Calculated properties

| compound | symmetry | system | theory | remark | result | measured |
|---|---|---|---|---|---|---|
| (021)-oriented Y2ThCo surface | Pnma | - | r2SCAN | - | work function 3.3 eV | - |
| ordered Rb0.125K1.875BiCl5 | P1 | - | HSEsol | - | average volume per atom 27 Å3/atom | - |
| Ir3Si2 | P-3m1 | Cl interstitial defect (Cl_i) | r2SCAN | with the framework broken | binding energy of a single interstitial Cl atom -5.28 eV | - |
| CuCdAlTe3 | C222_1 | - | DD-r²SCANH with spin-orbit coupling | - | difference between the lowest direct and fundamental band gaps (E_dir − Eg) in DD-r2SCANH 0.00 eV | - |
| Na2MnO2 | C2/c | - | r2SCAN | - | modulus of elasticity in shear 31 GPa; tensile modulus 81 GPa | - |
| MgV3O8 | P2_1/c | - | r²SCAN+U (on a learned potential's structures, which DFT didn't relax again where its forces were small, with any size correction from that potential's own relaxations) | - | interstitial Cu migration barrier along the lowest-energy path 0.608 eV | - |
| Ag2HgGeSe4 | I-4 | - | r²SCAN+rVV10 | - | formation enthalpy -0.2 eV atom⁻¹ | - |
| AlTaO4 | Pbcn | F on O's site | r²SCAN, against HSE06's band edges | - | donor transition level below the conduction band minimum 0.79 eV; trap depth of the deepest defect level, relative to the nearest band edge 0.79 eV | - |
| ordered Sn0.25Si0.75 | P-4m2 | - | r²SCAN+rVV10 | - | average volume per atom 23 Å3/atom | - |
| (101)-oriented Y12Si5S28 surface | P1 | - | r²SCAN+rVV10 | - | specific surface energy 0.8 J/m2 | - |
| Sc2BiS | Pnma | - | r2SCAN | - | formation enthalpy -1.5 eV atom⁻¹ | - |
| Cs2Ag2SnTe4 | C222 | - | r²SCAN+rVV10 | - | net magnetic moment μ 0.0 μB/atom | - |
| ordered AgTe0.5S1.5 | Cc | - | r2SCAN | - | average volume per atom 24 Å3/atom | volume 22.90 Å³/atom (diffraction) |
| Ti3Pt7 | C2/m | - | r2SCAN | - | modulus of elasticity in shear 102 GPa; tensile modulus 268 GPa | - |
| (111)-oriented ScCoC2 surface | P4/nmm | - | RPBE | - | N adsorption energy (RPBE) -0.54 eV | - |
| (100)-oriented TiNbO4 surface | Cmmm | slab: large | RPBE | - | RPBE adsorption energy of CO -0.16 eV | - |